DFT results

DFT (r2SCAN) gives InAlN2 (space group R-3m) (at 3 GPa) a change in volume of -1.293 %.
revTPSS gives tetragonal PdNiAgSn (space group I$\bar{4}$m2) (constrained to the PdNiCuSn lattice) a density of states within about 0.2 eV of the Fermi level of 0.433 states/eV per atom, a mean Fermi velocity of 6.731 10⁵ m/s and a largest spin moment on one atom of 0.000 μB.
rVV10 predicts that trigonal GeBi$_4$STe$_6$ (space group P$\bar{3}$m1) has a lowest optical phonon at the zone centre (negative if imaginary) of 14.91 cm⁻¹.
MGGAC gives tetragonal ordered BaS$_{0.25}$Se$_{0.75}$ (space group P4/mmm) a hole mass (harmonic mean over directions) of 0.638 m_e.
hybrid DFT (HSE06) predicts that InAl4P3As2 (space group I-4m2) has a formation energy of -0.6 eV/atom.
DFT (r2SCAN) gives tetragonal FePtNi$_2$ (space group P4/mmm) a lattice constant a of 3.660 Å, a lattice constant c of 3.660 Å, a density of 12.47 g/cm³ and a mean distance to the nearest neighbour of 2.588 Å.
DFT (r2SCAN) gives Pb3SnS4 (space group R-3m) (at 8 GPa) a change in volume of -10.52 %.
In the lab, Y2C (R-3m) shows a volume of 22.71 Å³/atom (diffraction). SOGGA gives Y2C (space group P-3m1) a volume of 22 Å³/atom.
WC gives orthorhombic Nb$_2$CN (space group Pmmn) a density of states within about 0.2 eV of the Fermi level of 0.408 states/eV per atom.
DFT (r2SCAN) predicts that Ti4IrCu3 (space group P4mm) has a density of 8.259 g/cm³, a mean distance to the nearest neighbour of 2.577 Å, a lattice constant a of 4.388 Å, a lattice constant c of 5.998 Å and a mean distance from the Ir site to its 14 nearest neighbours of 2.808 Å.
When Mo3Ge (Pm-3n) is measured, the Debye temperature is 510 K (polycrystal, calorimetric, low-temperature specific heat). DFT (r2SCAN) predicts that A15 Mo3Ge (space group Pm-3n) has a Poisson's ratio (Hill average) of 0.284, a longitudinal speed of sound in a polycrystal of 6.527 km/s, a transverse speed of sound in a polycrystal of 3.585 km/s and an elastic Debye temperature of 481.9 K.
SevenNet-l3i5+D3(BJ) (machine-learned potential) gives triclinic NbOIBr (space group P1) a bulk modulus of 30 GPa.
DFT (PBEsol) gives orthorhombic BaSrCa$_2$O$_4$ (space group Cmmm) a volume of 16 Å³/atom.
optB88-vdW gives rhombohedral Ca$_2$BiI (space group R$\bar{3}$m) a volume of 36 Å³/atom.
PET-OMat-S (machine-learned potential) gives cubic V$_3$W$_5$ (space group Im$\bar{3}$m) ((110) biaxial strain, ε = +1.5%) an energy relative to the unstrained cell of 6.780 meV/atom and a mean in-plane stress, positive in tension of 4.698 GPa.
optB88-vdW predicts that rhombohedral MgMoCl$_6$ (space group R$\bar{3}$) has a density of states within about 0.2 eV of the Fermi level of 0.568 states/eV per atom, a spin polarisation near the Fermi level of 100 % and a largest spin moment on one atom of 1.705 μB.
PET-OMAD-S (machine-learned potential) predicts that NbWRu₆Si₄ (space group I4/mmm, #139) (+1% uniaxial strain along [001], other dimensions held) (remark: without LO-TO splitting) has a highest zone-center phonon of 396 cm-1.
Measurements on Zn3V2O8 (Cmce) find a bulk modulus of 115 GPa (powder, high-pressure XRD to 15 GPa). DFT (PBEsol) predicts that Zn3V2O8 (space group P-1) has a bulk modulus of 72 GPa.
DFT (PBEsol) predicts that monoclinic HgTl$_2$PbBr$_4$ (space group C2/m) has a formation energy of -0.8 eV/atom.
r2SCAN+rVV10 gives hexagonal Zr$_2$N$_2$Te (space group P6$_3$/mmc) ((0001) biaxial strain, ε = +2%) a volume of 17 Å³/atom.
HSE06+D3 predicts that InAlCl6 (space group C2) (-0.5% biaxial strain in the (001) plane) has a calculated band gap of 5.4 eV.
DFT (PBEsol) predicts that monoclinic MoW$_5$ (space group C2/m) (remark: without LO-TO splitting) has a highest zone-center phonon of 251 cm-1.
HSE06+D3(BJ) predicts that monoclinic ordered MoTe$_{0.5}$Se$_{1.5}$ (space group C2/m) has a formation energy of -0.6 eV/atom.
hybrid DFT (HSE06) gives trigonal ordered Sn$_{0.5}$Ge$_{1.5}$C (space group P3m1) (at 2.5 GPa) (remark: without LO-TO splitting) a highest zone-center phonon of 693 cm-1.
MACE-MPA-0 (machine-learned potential) gives hexagonal Ni$_6$InSn (space group P$\bar{6}$m2) a formation energy of -0.1 eV/atom.
DFT (r2SCAN) gives monoclinic NbZrS$_2$Te$_2$ (space group Cm) (remark: doubtful: it includes the strain energy of another functional's geometry) a formation energy of -1.1 eV/atom.
DFT (LDA) gives tetragonal Ti$_3$MnFe$_2$ (space group P4/mmm) (at 4 GPa) a calculated band gap of 0.0 eV.
DFT (PBEsol) gives KHI2 (space group I4/mcm) a hole mass (harmonic mean over directions) of 0.697 m_e, a shear modulus (Hill average) of 5.69 GPa, a Young's modulus (Hill average) of 14.51 GPa, an elastic constant C11 of 22.21 GPa and an elastic constant C12 of 11.63 GPa.
rev-vdW-DF2 predicts that Ta4Pd5Pt (space group Cmmm) has a volume of 16 Å³/atom.
DFT (r2SCAN) gives trigonal CdSbAs (space group P3m1) a density of states within about 0.2 eV of the Fermi level of 0.366 states/eV per atom and a mean Fermi velocity of 8.201 10⁵ m/s.
B3LYP predicts that B4PAsSb2 (space group Amm2) (-0.75% biaxial strain in the (010) plane) has a calculated smallest direct gap of 1.958 eV.
rVV10 predicts that monoclinic Hf$_3$Se$_4$Te$_2$ (space group C2/m) has a volume of 28 Å³/atom.